DFT results

ordered Al0.5Ga1.5O3 [R3], -2% biaxial strain in the (0001) plane
functional: DFT-PBE
hole mass (harmonic mean over directions): 1.377 m_e
energy relative to the unstrained cell: 11.63 meV/atom
mean in-plane stress, positive in tension: -9.820 GPa

ordered Cd0.5Mg0.5S [Cm]
functional: DFT-PBEsol
volume: 23.6 Å³ per atom

KS [P-62m]
functional: HSE06@PBE
calculated smallest direct gap: 2.983 eV

RbLaRu2O6 [P4/mmm]
functional: DFT (LDA)
calculated band gap: 0.00 eV

WSeTe [P-3m1], +2% biaxial strain in the (0001) plane, other dimensions held
functional: r²SCAN+D3(BJ)
lowest optical phonon at the zone centre (negative if imaginary): 20.33 cm⁻¹

Ga2BiI [P-6m2]
functional: rev-vdW-DF2
volume: 33.9 Å³ per atom

WS2 [P63/mmc], +1% biaxial strain in the (0001) plane
functional: PBE+D3(BJ)
lattice constant a: 3.186 Å
lattice constant c: 12.10 Å
density: 7.742 g/cm³
mean distance to the nearest neighbour: 2.414 Å
shortest distance from S to its first shell of neighbours: 2.414 Å
longest distance from S to its first shell of neighbours: 2.414 Å
observed: unstrained WS2 (P63/mmc): density 7.725 g/cm³ (single crystal, X-ray density, X-ray diffraction); unstrained WS2 (tungstenite, P63/mmc): a = 3.154, c = 12.362 Å

cubic perovskite BaPbO3
functional: DFT-PBEsol
volume: 15.8 Å³ per atom
observed: BaPbO3 (C2/m): volume 15.47 Å³/atom (diffraction)